GGA-PBE run on Co4Ti4Sn7 in I4/mmm finished: largest atomic spin magnetic moment = 0.000 μ_B
r²SCAN run on hexagonal BaSrMn2O6 (barium strontium manganese oxide) in P-6m2, no. 187 (remark: not the ground state) finished: largest atomic spin magnetic moment = 2.834 μ_B
MS2 run on VAsBr, nanosheet finished: largest atomic spin magnetic moment = 0.871 μ_B
LDA run on B2 NiAl in Pm-3m, no. 221, with the lattice vectors of RuAl finished: largest atomic spin magnetic moment = 0.000 μ_B, Poisson's ratio νH in the Hill approximation = 0.273, polycrystalline longitudinal sound velocity = 5.581 km/s, transverse wave speed cT in a polycrystalline solid = 3.118 km/s, Debye temperature from elastic constants = 440.7 K; vs lab value: unstrained NiAl (Pm-3m): Poisson's ratio 0.313 (polycrystal, 295 K)